Calculated properties

Crystal & Symmetry & Case & lab value & Theory & Remark & Result \\
\hline
thallium bismuth ditelluride & R3̄m, #166 & - & a = 4.527 Å (X-ray diffraction), density = 8.15 g/cm³ (X-ray density) & DFT (PBE) & - & cell parameter a 4.584 Å; c 23.94 Å; theoretical density 7.645 g/cc; average nearest-neighbor distance 3.252 Å; shortest nearest-neighbor distance 3.185 Å \\
ordered Sn₀.₅Ge₀.₅ & Cm, #8 & - & - & DFT (r2SCAN) & - & average DOS within approximately ±0.4 eV of the Fermi level 0.127 states/eV per atom \\
cesium dichloroiodate & R3̄m, #166 & - & formation enthalpy = -511 kJ/mol (powder, reaction calorimetry with aqueous silver nitrate) & PBE+D3 & doubtful: it includes the strain energy of another functional's geometry & ΔHf -1.34 eV per atom \\
Si3GeO8 & C2 & - & - & DFT (PBE) & - & maximum zone-centre vibrational frequency of the computational cell 1156 cm⁻¹; excess enthalpy over a mechanical mixture of P41212 GeO₂ and P41212 SiO₂ 7.309 meV/atom \\
nickel monosilicide & Pmmn, #59 & neutral Si vacancy (V_Si), 32-atom simulation cell & - & optB88-vdW & - & average DOS within approximately ±0.4 eV of the Fermi level 0.229 states/eV per atom \\
ordered In₀.₅Ga₀.₅Se & R3m, #160 & sheet, layer count 1 & - & DFT (LDA) & doubtful: it includes the strain energy of another functional's geometry & ΔHf -0.45 eV per atom \\
ordered Cd₀.₂Mg₀.₈S & Cm, #8 & neutral Mg vacancy (V_Mg) (site 2 of 4), 30-atom supercell, elemental reference states & - & DFT (r2SCAN) & - & energy of formation 6.68 eV \\
indium aluminum oxide InAlO₃ & P6₃/mmc, #194 & substitutional N impurity at the O site (N_O) (4-fold site), substitution level 1/18 & - & SevenNet-l3i5 (machine-learned potential) & - & ΔE_sub 4.68 eV \\
CdSe & Fm-3m & - & - & optB88-vdW & doubtful & average DOS within approximately ±0.4 eV of the Fermi level 0.179 states/eV per atom \\
elemental ruthenium(112̄0) surface & - & 6.8-Å-thick slab & - & PET-MAD-S 1.6 (machine-learned potential) & - & surface energy per unit area 3.50 J m⁻² \\
GaB₃SbP₃ & R3m, #160 & - & - & DFT (PBEsol) & - & theoretical density 4.380 g/cc; average nearest-neighbor distance 2.085 Å; cell parameter a 7.000 Å; c 8.492 Å; average bond length from P to its 4 closest atoms 2.099 Å; average bond length from Sb to its 4 closest atoms 2.277 Å \\
yttrium indium nitride YInN₂ & Imm2, #44 & substitutional Cd impurity at the Y site (Cd_Y) (site 3 of 4), substitution level 1/8 & - & r2SCAN+D3(BJ)-ATM & doubtful & net magnetic moment of the simulation cell (spin only) 1 μ_B \\
zirconium niobium nitride Zr₂NbN₃ & P3̄m1, #164 & (101̄0) surface, 11.1-Å-thick slab & - & DFT (PBE) & - & average nearest-neighbor distance 2.155 Å; slab thickness between the outermost nuclei 9.838 Å; shortest nearest-neighbor distance 1.964 Å \\
ordered Hf₀.₆Zr₀.₄N & R3̄m, #166 & neutral N vacancy (V_N) (site 1 of 3), 30-atom simulation cell & - & DFT (r2SCAN) & - & average DOS within approximately ±0.4 eV of the Fermi level 0.307 states/eV per atom \\
scandium aluminum indium nitride Sc₄AlInN₆ & Cmmm, #65 & (010) surface, 6.7-Å-thick slab & - & DFT (PBE) & - & conduction band minimum below the vacuum level 2.70 eV \\
ordered Al₀.₅In₀.₅N(110) surface & P4/mmm, #123 & 4.4-Å-thick slab & Al0.5In0.5N (alloy, wurtzite, P63mc): optical gap = 2.56 eV (film, sputtered on sapphire, degenerate n-type 10^20-10^21 cm-3, Burstein-Moss shifted) & revTPSS & - & theoretical band gap Eg 0.23 eV \\
Y₂C₂IBr & Cm, #8 & sheet, layer count 1 & - & PBE+D3(BJ) & - & ΔHf -1.13 eV per atom \\
MgZnHgTe3 & Imm2 & (100) surface, 6.7 Å film & - & DFT (PBEsol) & - & surface energy per unit area 0.30 J m⁻² \\
MgCuSn & F-43m & neutral B interstitial, 24-atom cell, from the pure elements & - & DFT (LDA) & doubtful: it includes the strain energy of another functional's geometry & energy of formation 2.78 eV \\
PtAuSn8 & C222 & (100) surface, 12.9 Å film & - & DFT (r2SCAN) & doubtful: the cells may differ in a second way, such as a distortion that only some of them made, so their differences needn't come from the stated change & work function φ 4.30 eV \\
ordered Si₀.₅Sn₀.₂₅Ge₀.₂₅ & P4̄m2, #115 & - & - & DFT (PBEsol) & - & mean atomic volume 24.0 Å3/atom \\
Co-Pd-Ni compound Co₂PdNi₄ & C2/m, #12 & - & - & DFT (r2SCAN) & - & total magnetic moment per atom 1.00 μB/atom \\
tantalum niobium carbide Ta₅NbC₆ & Pmmm, #47 & - & - & vdW-DF2 & - & ΔHf -0.62 eV per atom \\
Ti₂S₂TeSe & - & sheet & - & DFT (PBEsol) & - & average nearest-neighbor distance 2.470 Å; thickness excluding van der Waals radii 3.435 Å; average bond length from Se to its 3 closest atoms 2.567 Å; average bond length from Te to its 3 closest atoms 2.835 Å \\
caesium chloride & - & (110) film, approximately 14 Å thick, with F on the outermost Cl sites & - & PBE0+D3(BJ)-ATM & - & conduction band minimum below the vacuum level 0.32 eV \\
Al₅GaP₃As₃ & Cm, #8 & - & - & GFN1-xTB (tight binding) & - & aggregate compressional wave velocity VP 5.812 km/s; transverse wave speed cT in a polycrystalline solid 3.164 km/s; Debye temperature ΘD from the average sound velocity 377.0 K \\
orthorhombic tridymite (silicon(IV) oxide) & C222₁, #20 & (110) surface, 4.4-Å-thick slab & SiO2 (amorphous): mean surface energy = 0.26 J/m² (296 K, total surface energy, anhydrous, heat of solution) & WC & doubtful: it includes the strain energy of another functional's geometry & surface energy per unit area 0.55 J m⁻² \\
ordered PbSe₀.₅Te₀.₅(112̄0) surface & R3̄m, #166 & 6.8-Å-thick slab & - & DFT (PBE) & - & work function φ 4.41 eV \\
R-phase bismuth iron oxide & - & substitutional Sn impurity at the Bi site (Sn_Bi), substitution level 1/6 & - & DFT (PBE) & - & cell parameter a 5.574 Å; c 14.11 Å; ⟨d⟩ from the doped site to its 6 NNs 2.162 Å; ΔV/V (per-atom volumes) -1.212 % \\
Na2Li2SeS3 & P3m1 & - & - & revPBE & - & mean atomic volume 21.8 Å3/atom \\
cadmium zirconate & R32, #155 & - & - & DFT (PBE) & - & incompressibility 133 GPa \\
In₄AlAs₂Sb₃ & Cm, #8 & - & - & DFT (PBEsol) & - & shortest nearest-neighbor distance 2.469 Å \\